Calculated properties

Crystal & Symmetry & expt. & Theory & Result \\
\hline
OsK$_{2}$O$_{4}$ & P$\bar{6}$2m, #189 & - & r²SCAN & theoretical direct band gap 1.23 eV \\
Cs2AuInCl6 & Fm-3m & - & HSE & theoretical direct band gap 0.74 eV \\
CaMgSe2 & P3m1 & - & HSE & theoretical direct band gap 2.90 eV; theoretical density 3.41 g/cm^3; energy relative to competing phases 121 meV per atom \\
Mg$_{2}$TeSe & R32, #155 & - & HSE06+D3 & theoretical direct band gap 3.02 eV; theoretical density 2.99 g/cm^3 \\
Cs4Ag2Te3 & C2/c & - & HSE & theoretical direct band gap 2.82 eV \\
RbCsO & R3m, #160 & - & HSE & theoretical direct band gap 2.43 eV \\
SnCa$_{3}$S$_{4}$ & Pmn2$_{1}$, #31 & - & HSE & theoretical direct band gap 0.54 eV \\
PdLi$_{2}$F$_{4}$ & P2$_{1}$/c, #14 & - & r²SCAN & theoretical direct band gap 2.11 eV \\
ZnCd$_{2}$AsI$_{3}$ & Amm2, #38 & - & HSE & theoretical direct band gap 2.04 eV \\
CdHgP$_{4}$N$_{8}$ & C2, #5 & - & HSE & theoretical direct band gap 3.02 eV \\
K$_{3}$SbS$_{4}$ & Cmc2$_{1}$, #36 & - & HSE & theoretical direct band gap 3.40 eV \\
Si$_{3}$ON$_{3}$F & Pm, #6 & - & r²SCAN & theoretical direct band gap 5.85 eV \\
Ga$_{4}$CdSb$_{4}$Se & R3m, #160 & - & HSE & theoretical direct band gap 0.80 eV \\
orthorhombic CdSrGeSe₄ & Ama2 & band gap 1.9 eV (orthorhombic) & HSE & theoretical direct band gap 2.41 eV \\
H3Cl3O2 & Cm & - & rev-vdW-DF2 & theoretical direct band gap 2.37 eV \\
Pt$_{2}$TlSe$_{3}$ & P$\bar{3}$m1, #164 & - & HSE & theoretical direct band gap 1.12 eV \\
TiBaS$_{3}$ & C222$_{1}$, #20 & TiBaS3 (hexagonal, P63cm): band gap 0.3 eV (approximate value) & r²SCAN+rVV10 & theoretical direct band gap 0.48 eV \\
InRbTe$_{2}$ & I4/mcm, #140 & - & HSEsol & theoretical direct band gap 2.19 eV; theoretical density 5.33 g/cm^3; energy relative to competing phases -68 meV per atom \\
Mn4Br5Cl5 & Cm & - & r²SCAN+rVV10 & theoretical direct band gap 0.15 eV \\
AgNaO$_{2}$ & Cmme, #67 & - & r²SCAN & theoretical direct band gap 1.24 eV \\
CuZnO(PO4) & C2/m & - & r²SCAN & theoretical direct band gap 0.39 eV \\
Ni$_{2}$SiO$_{4}$ olivine & - & - & r²SCAN+U & theoretical direct band gap 3.90 eV \\
RbNi(SeH)Se & Pnma & - & HSE & theoretical direct band gap 2.11 eV \\
Cu$_{3}$RbI$_{4}$ & P2, #3 & - & HSE & theoretical direct band gap 3.33 eV \\
CsGeI$_{3}$ & R3m, #160 & band gap 1.53 eV & HSE & theoretical direct band gap 1.41 eV \\
GeNH$_{3}$Br$_{2}$ & P2$_{1}$/m, #11 & - & HSE & theoretical direct band gap 4.27 eV \\
BaSiO$_{3}$ & Pnma, #62 & - & HSE & theoretical direct band gap 5.93 eV \\
AlInAg$_{2}$Se$_{4}$ & P222$_{1}$, #17 & - & HSE & theoretical direct band gap 1.57 eV \\
Li2BaSnSe4 & I-42m & band gap 2.18 eV (powder) & HSE & theoretical direct band gap 2.60 eV \\
MnRb$_{2}$Cl$_{4}$F$_{2}$ & I4/mmm, #139 & - & r²SCAN+rVV10 & theoretical direct band gap 1.56 eV \\
Mo$_{3}$Ca$_{2}$O$_{8}$ & R3m, #160 & - & HSE & theoretical direct band gap 2.20 eV \\
NbON & P3m1, #156 & NbON (P21/c): band gap 2.1 eV (film) & HSE & theoretical direct band gap 3.52 eV \\